DFT results

- NbIr in P4/mmm, +0.8% biaxial strain in the (110) plane: PET-OMAD-S (machine-learned potential) average volume per atom 15.6 Å³/atom [measured: unstrained NbIr (P4/mmm): volume 15.67 Å³/atom (diffraction)]
- ordered Mg0.2Zn0.8Se in I-4, tetragonal: PET-OMAD-S (machine-learned potential) average volume per atom 23.1 Å³/atom
- Sn3GeS2Se6 in P3m1: SevenNet-0+D3(BJ) (machine-learned potential) average volume per atom 24.1 Å³/atom
- SrAl2C2 in P-3m1, trigonal, (0001) biaxial strain, ε = +1.6%: DFT (LDA) average volume per atom 14.0 Å³/atom
- YScIn2N4 in R-3m: DFT-PBEsol average volume per atom 12.6 Å³/atom
- MgB2SeS3 in Cm: optPBE-vdW average volume per atom 18.5 Å³/atom
- AgAl7 in P2/m, monoclinic: DFT-HSE06 average volume per atom 16.5 Å³/atom
- ordered PbCdS1.5Te0.5 in Pm, monoclinic: MACE-MPA-0 (machine-learned potential) average volume per atom 32.2 Å³/atom
- 8H-carborundum in P6_3mc, hexagonal, (0001) biaxial strain, ε = +0.5%: Tersoff (force field) average volume per atom 10.2 Å³/atom [measured: unstrained SiC (8-layer polytype, P63mc): volume 10.34 Å³/atom (diffraction)]
- disodium disulfide in R3m, rhombohedral: DFT-r2SCAN average volume per atom 22.3 Å³/atom [measured: NaS (R-3m): volume 26.23 Å³/atom (diffraction)]
- BeCdGe2Bi4 in I-4, tetragonal: DFT-HSE06 average volume per atom 31.2 Å³/atom
- 2H-stannic sulfide in P-3m1, trigonal: MACE-MPA-0+D3(BJ) (machine-learned potential) average volume per atom 22.2 Å³/atom
- SnB2ZrS3O3 in P1: MACE-MPA-0 (machine-learned potential) average volume per atom 16.9 Å³/atom
- ordered Al0.5Ga0.5NbO4 in Cm, monoclinic: DFT-PBEsol average volume per atom 12.1 Å³/atom
- wolframite-type MgWO4 in P2/c: r2SCAN+D3(BJ) average volume per atom 10.8 Å³/atom [measured: volume 11.00 Å³/atom (diffraction)]
- MoV2S6 in R-3, rhombohedral, [11-20] axis strained uniaxially by +2.4%: SCAN+rVV10 average volume per atom 17.6 Å³/atom
- ordered Si0.5Ge0.5 in C2/m, monoclinic, at a pressure of 2 GPa: HSE12 average volume per atom 20.8 Å³/atom
- Mn2CuGe in P4/mmm, tetragonal: DFT-r2SCAN average volume per atom 13.1 Å³/atom
- ordered TiSe0.5S0.5 in Imma, orthorhombic: DFT-PBEsol average volume per atom 16.6 Å³/atom
- MgAl2Si2 in P-3m1: DFT-PBEsol average volume per atom 18.8 Å³/atom
- Mg2Pd3Sn in P-3m1: DFT-r2SCAN average volume per atom 16.4 Å³/atom
- Ti2MoZr6N3 in C2/m, monoclinic, [010] axis strained uniaxially by -3%: DFT-r2SCAN average volume per atom 16.6 Å³/atom
- Na2PtSe2 in Cmc2_1, orthorhombic, [010] axis strained uniaxially by +1.2%: DFT-r2SCAN average volume per atom 22.6 Å³/atom
- YSc2AlN4 in R3m, rhombohedral: DFT-r2SCAN average volume per atom 11.4 Å³/atom